## Mo3NbSe8 in P-6m2, hexagonal
GFN1-xTB (tight binding) results
remark: doubtful: it relaxed to a cell whose proportions differ from the given one's by over 8%; without LO-TO splitting
maximum zone-center phonon frequency (no LO-TO splitting): 295 cm^-1

## BC2N in P222_1, orthorhombic
PBE results
V/N: 5.9 A^3/atom

## Ni3CoSi8 in Cmmm, orthorhombic, +0.5% biaxial strain parallel to (001)
MACE-MPA-0 (machine-learned potential) results
V/N: 13.3 A^3/atom

## Al2ZnO4 in Fd-3m, cubic, constrained to the ZnGa2O4 lattice
r2SCAN results
calculated minimum direct band gap: 4.032 eV

## pyrite-type SnO2, pressure: 8 GPa
HSE06@PBE results
calculated energy gap: 2.48 eV
experiment: SnO2 (phase not stated): band gap = 3.5 eV (approximate value, undoped n-type)

## SnSi3 in P-4m2, tetragonal, constrained to the GeSi3 lattice
PET-MAD-S 1.6 (machine-learned potential) results
bulk modulus B: 122 GPa

## CrTaV2C4 in C2/m, monoclinic
PBEsol results
density of states within about 0.2 eV of the Fermi energy: 0.504 states/eV per atom
electron spin polarization in an energy window around EF: 3.66 %
max. atomic spin moment ms: 1.470 μB

## Mn2HfSr3O9 in P4mm, tetragonal, -2.25% biaxial strain parallel to (001)
PET-OMat-S (machine-learned potential) results
V/N: 12.3 A^3/atom

## ScBN2 in P-6m2, hexagonal, constrained to the AlBN2 lattice
rev-vdW-DF2 results
remark: doubtful
density of states within about 0.2 eV of the Fermi energy: 0.107 states/eV per atom

## TaNb3O8 in C222, orthorhombic, -1% biaxial strain parallel to (100)
PET-OMat-S (machine-learned potential) results
energy difference ΔE with respect to the unstrained lattice: 1.452 meV/atom
⟨σ∥⟩ (tension positive): -1.950 GPa

## Sn2CaBaO6 in P4/mmm, tetragonal, -0.8% biaxial strain parallel to (001)
MACE-MPA-0 (machine-learned potential) results
energy difference ΔE with respect to the unstrained lattice: 1.749 meV/atom
⟨σ∥⟩ (tension positive): -2.548 GPa

## L12 Pt3Ga in Pm-3m
MACE-MPA-0 (machine-learned potential) results
V/N: 15.3 A^3/atom
experiment: Pt3Ga (P4/mbm): volume = 14.76 Å³/atom (diffraction)

## GaTaO4 in Pmc21
PBE results
formation energy: -2.34 eV per atom

## ScMgKN2 in P-4m2, tetragonal, +2.4% uniaxial deformation along [001]
AM05 results
V/N: 19.5 A^3/atom

## SnGeO3 in Amm2
MACE-MPA-0 (machine-learned potential) results
V/N: 13.9 A^3/atom

## YLa3O6 in Pm, monoclinic, -0.5% biaxial strain parallel to (001)
SCAN results
conduction-band effective mass: 1.23 m_e

## BiAlPd4Y4 in P4/m, tetragonal
PBE results
a-axis lattice constant: 7.596 Å
c: 3.883 Å
D_calc: 7.539 g/cm^3
average nearest-neighbour interatomic distance: 2.852 Å
d_min(Y–first shell): 2.863 Å
d_max from Y to its first coordination shell: 3.449 Å

## cubic SrTiO3 in Pm-3m, +1% uniaxial strain along [001]
PBE results
energy difference ΔE with respect to the unstrained lattice: 0.908 meV/atom
axial stress under uniaxial loading (tensile positive): 2.524 GPa

## InAg in Pm-3m, cubic
MACE-MPA-0 (machine-learned potential) results
formation energy: 0.02 eV per atom

## B2 AlNi, (001) biaxial strain, ε∥ = +1.5%, ε⊥ = 0
EAM (force field) results
lowest ω_opt(Γ) (< 0 if imaginary): 305.8 cm^-1

## Ni6Y3Si2 in Im-3m, cubic, -1.2% uniaxial deformation along [111]
PBEsol results
remark: doubtful: the average over energy may be far from the value at the Fermi level itself, and can even change the other way
density of states within about 0.4 eV of the Fermi energy: 0.772 states/eV per atom

## Zr2Ni3Si in P63/mmc
PBE results
max. atomic spin moment ms: 0.000 μB

## MoTe2 in P2_1/m, monoclinic, +0.5% uniaxial deformation along [010]
r2SCAN+D3(BJ) results
a-axis lattice constant: 6.320 Å
b lattice parameter: 3.512 Å
c: 13.92 Å
D_calc: 7.561 g/cm^3
average nearest-neighbour interatomic distance: 2.735 Å
d_min(Te–first shell): 2.698 Å
experiment: MoTe2 (1T' monoclinic, P21/m): a = 6.32, b = 3.469, c = 13.86 Å (single crystal, 300 K, single-crystal X-ray diffraction, on the paper's own axes); unstrained MoTe2 (β, monoclinic, P21/m): density = 7.67 g/cm³

## InScN2 in C2/m, monoclinic
WC results
calculated energy gap: 1.37 eV